MACE-MPA-0 (machine-learned potential) predicts that a neutral vacancy on the Al sublattice in monoclinic cobalt aluminide in C2/m (36-atom cell, Al-rich) has a ΔEf of 2.80 eV.

GGA-PBE gives trigonal ordered ZnSe0.5Te0.5 in P3m1 an a-axis lattice constant of 4.210 Å and a c of 6.913 Å.

r²SCAN predicts that NbWMo in P3m1 has a mean density of states in a window of roughly ±0.4 eV centred on EF of 0.487 states/eV per atom.

PW91 predicts that a (11-20)-oriented surface of trigonal AlInScN3 in P3m1 (7.9 Å film) has a calculated smallest direct gap of 0.339 eV.

optB88-vdW predicts that a sheet of GeBiSbTe4 in R3m (2 layers) (remark: doubtful) has an electron affinity of 5.32 eV.

GGA-PBE predicts that a (110)-oriented surface of cubic aluminum in Fm-3m (9.9 Å film) has a calculated E_gap of 0.00 eV. As measured, bulk Al (Fm-3m) has a band gap of 0 eV (a metal, no gap).

rev-vdW-DF2 predicts that a neutral vacancy on the Hf sublattice (next to 3 N) in trigonal Al2Hf4CN in P-3m1 (32-atom cell, from the pure elements) (remark: doubtful: it includes the strain energy of another functional's geometry) has a ΔEf of 3.32 eV.

GGA-PBE predicts that the (111) surface of PbF2 in Fm-3m (6.9 Å film) has a surface energy of 0.18 J m-2.

PET-OMat-S (machine-learned potential) gives tetragonal rutile vanadium dioxide (remark: doubtful: it relaxed to a cell whose proportions differ from the given one's by over 8%) a cell volume per atom of 10.3 A^3/atom. When it is measured, the volume is 9.77 Å³/atom (diffraction).

SevenNet-0+D3(BJ) (machine-learned potential) predicts that a Sb-on-Sn substitution in trigonal SnTiS4 in P3m1 (1 in 4) has a substitution energy E_sub of 0.70 eV.

GGA-PBEsol predicts that a (11-20)-oriented surface of ilmenite-type magnesium metastannate (7.9 Å film) has a calculated smallest direct gap of 1.417 eV.

GGA-PBEsol predicts that monoclinic MoTaHfSi6 in P2 has a mean density of states in a window of roughly ±0.4 eV centred on EF of 0.278 states/eV per atom.

PET-OMAD-S (machine-learned potential) predicts that orthorhombic ordered W0.5Mo1.5N in Imm2 has a cell volume per atom of 11.9 A^3/atom.

HSE06@PBE gives a (001)-oriented surface of zabuyelite (lithium carbonate) (5.8 Å film) a valence band maximum below the vacuum level of 7.43 eV.

GGA-PBE predicts that a (110)-oriented surface of orthorhombic VScSi4 in F222 (6.3 Å film) has a surface energy of 1.63 J m-2.

r²SCAN gives a neutral vacancy on the Al sublattice in FeSi-type PtAl (32-atom cell, Pt-rich) a ΔEf of 0.96 eV.